{"compound": "W8Se11S14", "space_group": "P-3, no. 147", "method": "r2SCAN+rVV10", "average volume per atom [Å^3/atom]": 20.7}
{"compound": "Ba3Ge4Se", "space_group": "P63mc", "method": "r2SCAN meta-GGA", "average volume per atom [Å^3/atom]": 33.0}
{"compound": "technetium(III) bromide", "space_group": "Pmmn, no. 59", "method": "r2SCAN+rVV10", "average volume per atom [Å^3/atom]": 27.3, "measured": "volume 26.39 Å³/atom (149 K, diffraction)"}
{"compound": "Cs8Mo3O12(AsO4)", "space_group": "P21, no. 4", "method": "r2SCAN+U", "average volume per atom [Å^3/atom]": 23.1}
{"compound": "K2TiO2(O2)", "space_group": "Cmcm, no. 63", "method": "HSE06 hybrid DFT", "average volume per atom [Å^3/atom]": 14.9}
{"compound": "Sc2Mg2Zr4Nb2Al9", "space_group": "P-6m2", "method": "r2SCAN meta-GGA", "average volume per atom [Å^3/atom]": 18.5}
{"compound": "La5O4Se2F2", "space_group": "R-3m, no. 166", "method": "r2SCAN meta-GGA", "average volume per atom [Å^3/atom]": 19.7}
{"compound": "GdAg11GaAs3Se16", "space_group": "Cm, no. 8", "method": "r2SCAN+rVV10", "average volume per atom [Å^3/atom]": 25.0}
{"compound": "LaNiO3", "space_group": "P21/c, no. 14", "method": "r2SCAN meta-GGA", "average volume per atom [Å^3/atom]": 13.3, "measured": "LaNiO3 (R-3c): volume 11.30 Å³/atom (diffraction)"}
{"compound": "MgNi7Ti4O16", "space_group": "R-3m, no. 166", "method": "HSE06 hybrid DFT", "average volume per atom [Å^3/atom]": 10.3}
{"compound": "RaSmCdPSe2", "space_group": "Pnma, no. 62", "method": "r2SCAN+rVV10", "average volume per atom [Å^3/atom]": 28.4}
{"compound": "In2Hf4N3", "space_group": "R-3m, no. 166", "method": "r2SCAN meta-GGA", "average volume per atom [Å^3/atom]": 15.4}
{"compound": "In7Te10", "space_group": "R32, no. 155", "method": "HSE06+D3", "average volume per atom [Å^3/atom]": 34.0, "measured": "volume 35.52 Å³/atom (diffraction)"}
{"compound": "Li2MgSnSe4", "space_group": "P2/m, no. 10", "method": "r2SCAN+rVV10", "average volume per atom [Å^3/atom]": 20.7}
{"compound": "K3Na2Ag3Sn4O12", "space_group": "C2/m, no. 12", "method": "r2SCAN meta-GGA", "average volume per atom [Å^3/atom]": 14.2}
{"compound": "(H3O)2(N2O5)(NO3)2", "space_group": "P-1", "method": "r2SCAN+rVV10", "average volume per atom [Å^3/atom]": 10.7}